{"formula": "(010)-oriented monoclinic KO3Cl surface", "case": "8.4 Å film", "xc": "PBE0@PBE", "calculated E_g (direct) [eV]": 7.672, "experimental value": "bulk KO3Cl (P21/m): band gap = 8.0 eV (reflection and photoemission yield spectra)"}
{"formula": "Ga4AlP2As3", "sg": "R3m", "xc": "DFT-HSE06", "calculated E_g (direct) [eV]": 1.830}
{"formula": "quartz (silica)", "sg": "P3221", "case": "(0001)-oriented surface, 9.1 Å film", "xc": "PBE+D3(BJ)", "calculated E_g (direct) [eV]": 3.983, "experimental value": "bulk SiO2 (P42/mnm): optical gap = 8.75 eV (single crystal, 290 K, optical absorption threshold)"}
{"formula": "SnGeSSe3", "sg": "Cm", "case": "two-dimensional crystal, 1 layer", "xc": "HSE06@PBE", "calculated E_g (direct) [eV]": 1.048}